DFT results

Compound; Space group; System; experiment; Theory; Result
CrN; I4/mmm; -2% (110) biaxial strain; unstrained CrN (orthorhombic antiferromagnetic, Pnma): ordered moment 2.36 μB (for Cr, neutron diffraction); r²SCAN; "DOS near E_F (about ±0.4 eV) 0.173 states/eV per atom; largest on-site spin moment 2.605 Bohr magnetons; strain energy 17.68 meV atom⁻¹; mean in-plane stress (negative in compression) -16.12 GPa"
W3VS6Se2; P3m1; -; -; r²SCAN+D3(BJ); "DOS near E_F (about ±0.4 eV) 0.088 states/eV per atom; spin polarisation in the vicinity of the Fermi level -49.98 %; largest on-site spin moment 0.887 Bohr magnetons"